Computed values

At the HSE06 level, delta-strontium metasilicate shows a theoretical least direct gap of 6.17 eV, a density of 3.81 g/cm³ and an energy above competing phases of 20 meV/atom. In the lab, SrSiO3 (hexagonal SrSiO3) shows a density of 3.65 g/cm³ (single crystal).

According to r2SCAN+rVV10, a (110)-oriented monoclinic Ho2CaTe2Se2 surface (space group P2/m) has a surface energy of 0.62 J/m2.

At the r2SCAN+rVV10 level, a (110)-oriented tetragonal HgCs2SiTe4 surface (space group I-42m) (remark: may be polar) shows a surface energy of 0.51 J/m2.

According to r2SCAN+rVV10, BiGa2Te3 (space group Immm) has a shear modulus of 21 GPa and a Young's modulus of 54 GPa.

According to r2SCAN, the (102) surface of AgMg2GaS4 (space group I-42m) (remark: on (102), next to Mg and S) has an energy of H2's fragments side by side in r2SCAN of 0.75 eV.

At the r2SCAN level, L12 Pd3La shows a volume of 18.5 Å³/atom. As measured, it has a volume of 18.89 Å³/atom (diffraction).

According to the study of a defect (r2SCAN+rVV10, against HSE06's band edges), Bi on Se's site in WMo3Se8 (space group P-6m2) has a defect's formation energy in mid-gap, under the growth that favours it of 1.05 eV.

At the the study of a defect (r2SCAN+rVV10, against HSE06's band edges) level, an interstitial Ni atom in monoclinic HgCu2SiTe3S (space group Cm) shows a defect's formation energy in mid-gap, under the growth that favours it of 1.77 eV and an interstitial's formation energy in mid-gap, from its element of 1.06 eV.

At the r2SCAN level, trigonal NbTi4Ge3 (space group P-31m) shows a volume of 16.4 Å³/atom.

According to r2SCAN+D4, rhombohedral Ir2Y4Cl (space group R-3m) has a shear modulus of 19 GPa and a Young's modulus of 50 GPa.

According to r2SCAN, the (101) surface of Sr2Zn2In (space group C2/c) has a work function of 3.13 eV.

At the r2SCAN level, a (120)-oriented orthorhombic AlCdSbS surface (space group Pna21) shows a surface energy of 0.45 J/m2.

At the r2SCAN level, triclinic Ir6Sc17CuO36 (space group P1) shows a formation energy of -2.90 eV/atom.

According to r2SCAN, the (001) surface of V8N (space group P42/mnm) has a surface energy of 3.06 J/m2.

At the r2SCAN level, CuBC4N4 (space group P-43m) shows a theoretical least direct gap of 3.60 eV.

At the r2SCAN+rVV10 level, Y2CuGe3 (space group Fmmm) shows an elongation of the equilibrium shape of 1.09, a flatness of the equilibrium shape of 1.01, a mean surface energy of the equilibrium shape of 1.12 J/m², a formation energy of a 5 nm particle of -0.580 eV per atom and a sphericity of the equilibrium shape of 0.93.

According to r2SCAN+rVV10, a (110)-oriented orthorhombic BiOS surface (space group Cmce) has a surface energy of 0.51 J/m2.

At the r2SCAN level, monoclinic MoSn3Cu8Se4S8 (space group Cm) (remark: the magnetic order is undecided) shows a net magnetic moment of 0.08 μB/atom.

At the r2SCAN level, hexagonal Nb3TiS6 (space group P6322) (remark: the magnetic order is undecided) shows a largest atomic moment of 0.78 μB, a magnetisation of 0.06 T, a size of the spin polarisation at Fermi level of 74 % and a lead of parallel spins over the best other order of 2 meV per magnetic atom.

According to r2SCAN, a (001)-oriented tetragonal Ir3WTi4 surface (space group I4/mmm) has a surface energy of 2.53 J/m2.

At the r2SCAN+rVV10 level, a (110)-oriented tetragonal ordered Mg0.5Hg0.5Te surface (space group I-42d) shows a surface energy of 0.35 J/m2.

According to r2SCAN, a neutral Ga vacancy in YPd3Ga2 (space group P63/mmc) (Ga-rich) has a formation energy of 1.84 eV.

According to r2SCAN, a (201)-oriented orthorhombic Nb3TiC4 surface (space group Cmmm) has a surface energy of 1.63 J/m2.

At the r2SCAN+rVV10 level, Sc5SeS4 (space group R-3m) shows a formation energy of -2.09 eV/atom.

At the r2SCAN level, tetragonal ZnRh5Sc2B2 (space group P4/mbm) shows a volume of 13.1 Å³/atom.

According to r2SCAN, a (100)-oriented cubic CuRu4Ta3 surface (space group Im-3m) has a surface energy of 2.89 J/m2.

According to r2SCAN+U, a (11-24)-oriented trigonal CrGdTeO6 surface (space group P-31c) has a surface energy of 1.35 J/m2.

At the r2SCAN, against HSE06's band edges level, interstitial Mg in Pb3O4 (space group P42/mbc) shows a defect's deepest level, from the nearer band edge of 0.69 eV.

At the r2SCAN level, the (103) surface of Pd7SnSb2 (space group I4/mmm) shows a work function of 4.48 eV.

According to r2SCAN, CePd5Al2 (space group I4/mmm) has a shear modulus of 52 GPa and a Young's modulus of 138 GPa.

According to HSE06, tetragonal Bi2TmO4I (space group P4/mmm) (remark: 4f levels left out) has a theoretical least direct gap of 2.83 eV.

According to HSE06, tetragonal CuCaF4 (space group I4/mcm) has a theoretical least direct gap of 5.67 eV.